First-principles data

Pb2AlNbO6 (P4/mmm), +2% (001) biaxial strain / GGA-PBE / unit-cell parameter a 4.064 Å / lattice parameter c 7.766 Å / density ρ 8.160 g/cm3 / nearest-neighbor distance averaged over all atoms 2.112 Å / shortest Al–X distance (X in the first shell) 1.911 Å / d_max from Al to its first coordination shell 2.032 Å
BaNiS2 (P4/nmm) / GGA-PBEsol / unit-cell parameter a 4.339 Å / lattice parameter c 8.760 Å / density ρ 5.237 g/cm3 / nearest-neighbor distance averaged over all atoms 2.479 Å / shortest Ba–X distance (X in the first shell) 3.094 Å / d_max from Ba to its first coordination shell 3.590 Å [experiment: a = 4.44, c = 8.897 Å (tetragonal layered, edge-sharing NiS5 pyramids, single crystal, single-crystal x-ray diffraction), density = 4.94 g/cm³ (tetragonal, single crystal, directly measured density)]